Calculated properties

MACE-MPA-0 (machine-learned potential) gives Li3Sb (space group Fm-3m) (-1.2% biaxial strain in the (111) plane) an energy difference ΔE with respect to the unstrained lattice of 1.595 meV per atom and a mean in-plane stress σ<sub>∥</sub> (positive = tensile) of -1.232 GPa. Experiment gives MoSSe (P3m1) a highest zone-centre phonon of 442 cm⁻¹ (film, 1 layer, 10 K, Raman). PBE+D3(BJ) predicts that MoSSe (space group P-3m1) (remark: without LO-TO splitting) has a highest optical phonon frequency at Γ of 441 cm^-1. r²SCAN predicts that In<sub>4</sub>Cr<sub>3</sub>FeO<sub>8</sub> (space group R-3m) has a largest atomic spin magnetic moment of 4.080 Bohr magnetons. GGA-PBEsol predicts that Y<sub>2</sub>O<sub>3</sub> (space group Pbcn) (in the In<sub>2</sub>O<sub>3</sub> lattice) has a mean nearest-neighbour (NN) spacing of 2.150 Å and an avg. NN distance at the Y site (6 neighbors) of 2.201 Å. PBE+D3(BJ) gives MoReSe<sub>4</sub> (space group P-6m2) (3 GPa) a relative change in volume ΔV/V<sub>0</sub> of -4.648 %. Experimentally, MnRhAs (P-62m) has a volume of 15.02 Å³/atom (diffraction). GGA-PBEsol predicts that MnRhAs (space group P-62m) has an average volume per atom of 14.1 Å³/atom. EAM (force field) gives Zr<sub>2</sub>Ta (space group P3m1) a bulk modulus K of 130 GPa. PET-MAD-S 1.6 (machine-learned potential) predicts that Al<sub>6</sub>P<sub>2</sub>As<sub>3</sub>Sb (space group Cm) (under uniaxial strain of +1.6% in the [001] direction, other dimensions fixed) (remark: without LO-TO splitting) has a highest optical phonon frequency at Γ of 388 cm^-1. GGA-PBEsol predicts that SrCaNi4As4 (space group C2/m) (+3% uniaxial strain along [100], other dimensions held) has a mean nearest-neighbour (NN) spacing of 2.508 Å, a d<sub>min</sub>(As–first shell) of 2.334 Å and a longest As–X distance (X = first-shell neighbor) of 2.784 Å. MACE-MPA-0 (machine-learned potential) predicts that In<sub>6</sub>GaAlN<sub>8</sub> (space group P3m1) ((0001) in-plane biaxial strain of -1.5%) has an energy difference ΔE with respect to the unstrained lattice of 5.553 meV per atom and a mean in-plane stress σ<sub>∥</sub> (positive = tensile) of -4.091 GPa. GGA-PBEsol gives Sr<sub>2</sub>NI (space group R-3m) (in the Ba<sub>2</sub>NI lattice) a mean nearest-neighbour (NN) spacing of 2.988 Å and an avg. NN distance at the Sr site (3 neighbors) of 2.757 Å. In experiments on unstrained ZnS0.5Te0.5 (alloy), the band gap is 2.36 eV. GGA-PBEsol predicts that Zn<sub>2</sub>STe (space group P3m1) (ε_[1-100] = -2.25%, uniaxial) (remark: doubtful: the gap is so narrow that the bands may be crossed or inverted) has a theoretical E<sub>g</sub> of 0.07 eV. PET-OMAD-S (machine-learned potential) predicts that Cd<sub>2</sub>SSe (space group Cm) (Cm ordered phase, 56% dissimilar pairs) has an average volume per atom of 26.4 Å³/atom. rev-vdW-DF2 predicts that Si<sub>3</sub>C<sub>2</sub>Sn (space group P3m1) has a formation energy from the elements of 0.09 eV per atom. PW91 predicts that CrBiMoSb<sub>3</sub> (space group Pm) (ε_[100] = -2.4%, uniaxial) has an average DOS within approximately ±0.2 eV of the Fermi level of 0.421 states/eV per atom, a spin polarization near E<sub>F</sub> of -35.36 % and a largest atomic spin magnetic moment of 3.523 Bohr magnetons. rVV10 predicts that Sc<sub>2</sub>InGaSe<sub>6</sub> (space group R3) ((0001) in-plane biaxial strain of -1%) (remark: doubtful: the gap is so narrow that the bands may be inverted) has a hole effective mass m<sub>h</sub>* harmonically averaged over directions of 0.470 m_0.